DFT results

## rhombohedral Rh2ZnSn4 (R-3m, no. 166)
r2SCAN results
Rh 4d electron count per atom (filled states): 8.5
Rh 4d-band center vs. E_F (occupied states): -2.65 eV
Zn 3d electron count per atom (filled states): 10
Zn 3d-band center vs. E_F (occupied states): -7.45 eV
Sn 5s electron count per atom (filled states): 1.5
Sn 5s-band center vs. E_F (occupied states): -7.53 eV

## marcasite iron ditelluride
HSE06 results
calculated minimum direct band gap: 1.47 eV
calculated E_g^SOC: 1.09 eV
calculated direct band gap with SOC: 1.46 eV
observed: band gap = 0.35 eV (electrical transport)

## orthorhombic MgZnSnO4 (Imma, no. 74)
r2SCAN results
band-gap shift per unit pressure: 32.9 meV/GPa
calculated volumetric deformation potential of the energy gap: -5.07 eV
calculated hydrostatic deformation potential of the lowest direct gap (dE/d ln V): -4.94 eV
inverse volume compressibility: 154 GPa

## triclinic C10H8N4 (P-1, no. 2)
r2SCAN+rVV10 results
CBM effective mass: 5.80 m0

## Mg3Sb2 (Ia-3)
r2SCAN+rVV10 results
mean Bader charge on magnesium atoms: 1.57 e
mean Bader charge on antimony atoms: -2.35 e

## Rb3Bi3SnS8 (R-3m)
r2SCAN+rVV10 results
electron density-of-states effective mass: 0.54 m0
effective DOS N_c (T = 300 K): 9.8e+18 cm^-3
energy separation between the two lowest conduction bands: 0.52 eV
hole effective mass: 1.8 m0
hole density-of-states effective mass: 8.8 m0
VB effective density of states at 300 K: 6.5e+20 cm^-3

## orthorhombic HfAuZn2 (Cmcm, no. 63)
r2SCAN results
CIE 1976 lightness: 77
CIELAB a*: 1
CIE b*: 3
CIELAB chroma: 3

## tetragonal Sc5BSe4 (I4/m, no. 87)
r2SCAN results
σ_abs/V for a small spherical nanoparticle in water at λ = 400–700 nm: 15 μm²/μm³
σ_abs/V for a small spherical nanoparticle in water at λ = 700–1350 nm: 12 μm²/μm³

## orthorhombic AgZn2 (Cmcm, no. 63)
r2SCAN results
EFG tensor eigenvalue V_zz for Ag: -2.15 ×10²¹ V/m²
quadrupole asymmetry parameter for silver: 0.34
EFG tensor eigenvalue V_zz for Zn: 1.17 ×10²¹ V/m²
quadrupole asymmetry parameter for zinc: 0.05
absolute value of the nuclear quadrupole coupling constant of zinc: 3.46 MHz
highest zero-field quadrupole resonance frequency of the Zn nuclei: 1.04 MHz

## ZrTaNb4 (C2/m)
r2SCAN results
σ_abs/V for a small spherical nanoparticle in water at λ = 400–700 nm: 15 μm²/μm³
σ_abs/V for a small spherical nanoparticle in water at λ = 700–1350 nm: 3.8 μm²/μm³

## BaPbHgO2Br2 (Cm)
r2SCAN+rVV10 results
m_h* (3° from a): 1.4 m0
hole effective mass along [010]: 5.2 m0
m* of holes at 3° from the normal to (001): 5.8 m0

## trigonal NiSn2F6 (P-3, no. 147)
r2SCAN+U+rVV10 results
B/G: 1.63
v_l: 3.28 km/s
transverse wave speed c_T: 1.91 km/s
average speed of sound: 2.11 km/s
θ_D: 262 K
lower limit of lattice thermal conductivity: 0.68 W m-1 K-1

## K3LuV2O8 (P-3m1)
r2SCAN results
V 3d electron count per atom (filled states): 3.0
DOS-weighted average of E − E_VBM over occupied V 3d states: -2.81 eV
O 2p electron count per atom (filled states): 4.9
DOS-weighted average of E − E_VBM over occupied O 2p states: -1.73 eV

## Hf6VRh5 (Pmmn)
r2SCAN results
size of the spin moment per vanadium atom with spin-orbit interaction included: 2.13 μB
total spin magnetization with SOC: 2.65 μB per formula unit

## lawsonite (CaAl2Si2O7(OH)2·H2O) (Pnma, no. 62)
r2SCAN results
energy spacing of the two uppermost valence bands: 0.00 eV

## orthorhombic Mn5Si (Amm2, no. 38)
r2SCAN results
G: 68.5 GPa
E-modulus: 165 GPa
Poisson's ratio: 0.21
theoretical density: 6.35 g/cm³
inverse volume compressibility: 92.9 GPa
universal anisotropy factor A_U: 1.3